GeHfO8Si2 (P222_1, orthorhombic)
functional: PBE
orientationally averaged effective hole mass (harmonic average): 2.060 mₑ
total energy with respect to the C222-ordered phase: -32.24 meV per atom

NiAgCu2 (P2), +4.5% biaxial strain in the (001) plane, other dimensions held
functional: EAM (force field)
strain energy per atom: 40.67 meV per atom
half-trace of the in-plane stress tensor (compression negative): 9.777 GPa

AlB2-type Si2Y
functional: LDA
density of states N(E) averaged over approximately E_F ± 0.2 eV: 0.578 states/eV per atom
mean Fermi speed: 6.985 10⁵ m/s

OZn (P6_3/mmc, hexagonal)
functional: GW (G₀W₀@PBE)
calculated band gap: 1.93 eV
experimental value: OZn (wurtzite, P63mc): band gap 3.2 eV

HfO8TiZr2 (P-42m, tetragonal), under uniaxial strain of -1.5% in the [001] direction
functional: PBE
remark: doubtful
orientationally averaged effective hole mass (harmonic average): 2.371 mₑ

GaIn2N3 (P-3m1, trigonal), (10-10) biaxial strain, ε = +2.25%
functional: PW91
volume per atom: 12.6 Å3/atom

gamma-CuI (F-43m), at 2 GPa
functional: SCAN
volume per atom: 26.2 Å3/atom
experimental value: CuI (F-43m) at ambient pressure: volume 29.08 Å³/atom (diffraction)

ordered CaS0.5Se0.5 (P-6m2, hexagonal)
functional: HSE06
calculated band gap: 3.64 eV